Computed values

monoclinic As2Se3 in C2/m
functional: PBEsol+D3(BJ)
computed lowest direct bandgap: 0.582 eV
experiment: As2Se3 (phase not stated): smallest direct gap 2.2 eV (single crystal, optical absorption and photoconduction)

Fe2CoNiB4 in Amm2, -1% biaxial strain in the (010) plane
functional: PBEsol+DMFT
largest screened d-shell local moment in the paramagnetic phase: 0.583 Bohr magnetons
largest instantaneous d-shell moment m_inst: 1.767 Bohr magnetons
QP mass enhancement: 2.034

trigonal SnGe2SSe2 in P3m1
functional: r²SCAN
remark: doubtful: it includes the strain energy of another functional's geometry
ΔE_f: -0.23 eV/atom

tetragonal FePb4 in P4/mcc
functional: WC
mean atomic volume: 26.4 Å³/atom

W2Mo2S5Te3 in P3m1, -2.4% uniaxial strain along [11-20]
functional: r2SCAN+D3(BJ)
E_strain: 7.623 meV/atom
uniaxial normal stress (compression negative): -5.052 GPa

B20 CrGe in P213, -0.75% uniaxial strain parallel to [111]
functional: HSE
remark: doubtful: the cell isn't fully relaxed
computed band-gap energy: 0.00 eV

monoclinic Pb4SSeTe2 in C2/m
functional: WC
remark: doubtful: it includes the strain energy of another functional's geometry
ΔE_f: -0.44 eV/atom

hexagonal CdNi5 in P-62m
functional: PBEsol+SOC
net spin moment: 0.35 μ_B/atom

tetragonal spinel ZnV2O4, at 6 GPa
functional: GGA-PBEsol
net spin moment: 0.00 μ_B/atom

fcc Xe in Fm-3m
functional: HSE06+D3
mean atomic volume: 72.0 Å³/atom

trigonal CaH2Se2 in P-3m1, lattice fixed to that of CaH2S2
functional: r²SCAN
computed lowest direct bandgap: 3.261 eV

NaF5 in I41/amd, at 10 GPa
functional: evGW0@PBEsol
strong optical absorption onset E_onset at 10 μm⁻¹: 1.781 eV
reflectivity at 589 nm: 73.56 %
n(589 nm): 6.421
k at 589 nm: 6.486
n(193 nm): 0.273
k at 193 nm: 0.490

Sc6Cu2ZnAg3 in I4mm
functional: SevenNet-l3i5 (machine-learned potential)
G_VRH: 23.61 GPa
Young's modulus E in the Hill approximation: 64.24 GPa
c11: 112.1 GPa
c12: 53.71 GPa
c13: 66.57 GPa
c33: 93.30 GPa

orthorhombic Mo2IrCu2Pt3 in Pmm2
functional: PET-OMat-S (machine-learned potential)
B_0: 231 GPa

trigonal Ag8CuIn3 in P3m1
functional: HISS
D(E) averaged from about 0.4 eV below to about 0.4 eV above E_F: 0.218 states/eV per atom

Hg2Cd3S4Se in I-4m2
functional: GGA-PBEsol
ΔE_f: -0.42 eV/atom

monoclinic Ag2HfSe3 in C2/m, at 3 GPa
functional: r²SCAN
lattice parameter along the a axis: 19.76 angstrom
lattice parameter b: 3.865 angstrom
c-axis lattice parameter: 7.006 angstrom
ρ_calc: 7.844 g/cm3
average nearest-neighbor distance ⟨d_NN⟩: 2.573 angstrom
shortest Hf nearest-neighbour distance: 2.530 angstrom

cubic FeZn6 in Fm-3m, ferromagnetically ordered
functional: GGA-PBEsol
remark: doubtful
spin polarization ratio near the Fermi energy: 13.81 %

monoclinic RhCo2Ni8 in C2/m
functional: GGA-PBEsol
ΔE_f: 0.01 eV/atom

Au5Sn in R32, +1.5% biaxial strain in the (0001) plane
functional: r²SCAN
strain perpendicular to the (0001) plane: -1.786 %

orthorhombic HfZr3Ti4Ge4 in Amm2, (010) plane strained biaxially by -3.6%
functional: r²SCAN
lattice parameter along the a axis: 5.185 angstrom
lattice parameter b: 5.504 angstrom
c-axis lattice parameter: 14.38 angstrom
ρ_calc: 7.560 g/cm3
average nearest-neighbor distance ⟨d_NN⟩: 2.645 angstrom
shortest Hf nearest-neighbour distance: 2.675 angstrom

tetragonal Zr4WMn5 in P4/mmm, lattice fixed to that of Ti4WMn5
functional: PET-OMat-S (machine-learned potential)
B_0: 308 GPa

monoclinic Mn3AlTe6 in Pm, at 3 GPa
functional: DFT-LDA
D(E) averaged from about 0.2 eV below to about 0.2 eV above E_F: 0.555 states/eV per atom
spin polarization ratio near the Fermi energy: -27.63 %
maximum local spin moment: 3.118 Bohr magnetons

UCd2O5 in C2/c
functional: HISS+SOC
computed lowest direct bandgap: 4.563 eV
harmonic average of the effective mass of holes over crystal directions: 2.597 m_0

cubic PrAg2In in Fm-3m
functional: r²SCAN
remark: not the ground state; doubtful: the run may have ended in a false, metastable or unconverged electronic or spin state
net spin moment: 0.56 μ_B/atom

TiTaFePt in F-43m
functional: r2SCAN+rVV10
D(E) averaged from about 0.2 eV below to about 0.2 eV above E_F: 1.055 states/eV per atom
average v_F: 2.913 10⁵ m/s
spin polarization ratio near the Fermi energy: -5.41 %
maximum local spin moment: 2.182 Bohr magnetons

rhombohedral CrCl3
functional: DFT-LDA
net spin moment: 0.75 μ_B/atom
experiment: saturation moment per atom 0.75 μB (rhombohedral low-temperature phase, in a saturating field, 2 K, magnetization)

trigonal GePb8C3 in P3m1, (0001) plane strained biaxially by +1%
functional: rev-vdW-DF2
D(E) averaged from about 0.4 eV below to about 0.4 eV above E_F: 0.429 states/eV per atom
E_strain: 1.255 meV/atom
half-trace of the in-plane stress tensor (compression negative): 0.913 GPa

CaAu4P2 in R-3m
functional: PET-MAD-S 1.6 (machine-learned potential)
lowest zone-center optical phonon frequency (negative if imaginary): -53.69 1/cm

SrAgAs in P-6m2
functional: GGA-PBEsol
lowest zone-center optical phonon frequency (negative if imaginary): 72.54 1/cm

corundum-type In2S3, +0.75% uniaxial strain parallel to [0001]
functional: HSE
computed band-gap energy: 1.45 eV
experiment: unstrained In2S3 (I41/amd): band gap 2.1 eV

rhombohedral Ge3AsO4F3 in R3
functional: HSE
computed lowest direct bandgap: 5.194 eV